vdW-DF3-opt2 run on GeLi2Zn in No. 216 finished: calculated E_gap = 0.00 eV
LDA run on hexagonal tungsten carbide in No. 187 finished: isotropic shear modulus = 304 GPa, isotropic Young's modulus = 735 GPa, effective isotropic Poisson ratio = 0.211, C11 = 758 GPa, C12 = 257 GPa, C13 = 197 GPa [experimental value: shear modulus = 270 GPa (298 K), Young's modulus = 720 GPa (298 K), Poisson's ratio = 0.22 (298 K), C11 = 720 GPa (single crystal, ultrasonic pulse-echo), C12 = 254 GPa (single crystal, ultrasonic pulse-echo), C13 = 267 GPa (single crystal)]